DFT results

## Pb2InN [P63/mmc]
MACE-MPA-0 (machine-learned potential) results
G_Hill: 10.52 GPa
Young's modulus E in the Hill approximation: 28.66 GPa
elastic stiffness constant C11: 61.03 GPa
elastic stiffness constant C12: 29.60 GPa
elastic stiffness constant C13: 21.97 GPa
elastic stiffness constant C33: 47.29 GPa

## Ni12Gd2As4P3 [P-6]
PBE+U results
maximum local spin moment: 6.910 Bohr magnetons

## ScAlN2 [P-3m1]
PBEsol results
ΔH_f: -1.67 eV per atom

## CuAgCs2O2 [C2/m]
r2SCAN results
m_h* (harmonic average over directions): 0.818 mₑ

## ReSSe [P63mc]
optB88-vdW results
volume per atom: 19.2 A^3/atom

## ordered In0.8Al0.2P [R3m], -3% isotropic strain within the (0001) plane
LDA results
elastic strain energy: 21.55 meV atom⁻¹
average in-plane stress (σ_xx + σ_yy)/2 (tensile > 0): -4.990 GPa

## stannous oxide, two-dimensional (2D) nanosheet, uniaxially strained by +3% along a shortest lattice vector, transverse dimensions unchanged
HSE06@PBE results
EA: 2.12 eV

## GaS [R3m]
PBE+D3(BJ) results
calculated direct band gap: 1.546 eV
measured: GaS (P63/mmc): smallest direct gap 2.92 eV (modulated reflectance at room temperature)

## Ta3W2C5 [R-3m], +1.5% biaxial strain in the (0001) plane
PBEsol results
volume per atom: 10.9 A^3/atom

## Ta8Ag2O21 [C2/m]
LAK results
calculated E_g: 2.80 eV

## SnGe2Sb2Te6 [R3m]
rev-vdW-DF2 results
ΔH_f: -0.13 eV per atom

## Pt2SnS6 [P-3m1], -2% isotropic strain within the (0001) plane
HSE06 results
calculated direct band gap: 1.845 eV